Within SevenNet-l3i5 (machine-learned potential), NiSe [P4/nmm, #129] (remark: doubtful: it includes the strain energy of another functional's geometry) is found to have an energy relative to the R3m phase of 69.35 meV/atom.

CN2Zr3 [I4/mmm, #139] was studied in MACE-MPA-0 (machine-learned potential), where its isotropic shear modulus μ (Hill approximation) equals 166.4 GPa, its Young's modulus (Voigt–Reuss–Hill average) equals 409.4 GPa, its second-order elastic constant C11 equals 466.5 GPa, its second-order elastic constant C12 equals 168.0 GPa, its second-order elastic constant C13 equals 118.9 GPa and its second-order elastic constant C33 equals 529.8 GPa.

Within EAM (force field), Co3Ni3Pt2 [P-4m2, #115] (ε_biax = +0.8% in the (001) plane) is found to have an average volume per atom of 12 A^3/atom.

Within LDA, GeO4Sn [Cmmm, #65] (under uniaxial strain of +4.5% in the [100] direction) is found to have a strain energy Es of 22.48 meV/atom and a uniaxial tensile stress (negative in compression) of 14.77 GPa.

wurtzite MgO [P63mc, #186] ([11-20], [1-100] shear strain component = +4.5%) was studied in GGA-PBEsol (remark: without LO-TO splitting), where its top zone-centre optical mode equals 532 1/cm. Experiment gives unstrained MgO (rocksalt, Fm-3m) a highest zone-centre phonon of 396 cm⁻¹ (single crystal, 300 K, infrared spectroscopic ellipsometry).

HfS4V [P-3m1, #164] (ε_biax = -1% in the (0001) plane) was studied in PBE+D3(BJ), where its average volume per atom equals 19 A^3/atom.

Within PET-OMat-S (machine-learned potential), GeMoSi [P21/m, #11] (uniaxial ε_[100] = +3%, ε⊥ = 0) is found to have a strain energy Es of 10.72 meV/atom and a uniaxial tensile stress (negative in compression) of 7.390 GPa.

Within PBE+D3(BJ), Cl5La2Na2Sb [I4/mmm, #139] is found to have a lattice parameter along the a axis of 6.116 Å, a unit cell dimension c of 17.78 Å, a ρ_calc of 3.110 g/cm³, an average nearest-neighbor distance of 2.873 Å, a shortest Na–neighbor distance in the first coordination shell of 3.093 Å and a distance from sodium to the furthest atom in its first coordination sphere of 3.203 Å.

Within PBE+U, CoFeO8P2 [P21/m, #11] is found to have a formation energy per atom of -2.2 eV/atom.

Within GGA-PBE, delta′-NNb [P63/mmc, #194] is found to have an average volume per atom of 11 A^3/atom. Experiment gives it a volume of 10.55 Å³/atom (diffraction).

Within SevenNet-l3i5+D3(BJ) (machine-learned potential), paraelectric ISSb (under uniaxial strain of -1.2% in the [010] direction) is found to have a strain energy Es of 0.584 meV/atom and a uniaxial tensile stress (negative in compression) of -0.541 GPa.

GeSi2Sn [P3m1, #156] (under uniaxial strain of -1.5% in the [1-100] direction) was studied in GFN1-xTB (tight binding), where its softest optical mode frequency at q = 0 (negative if unstable) equals 49.06 1/cm.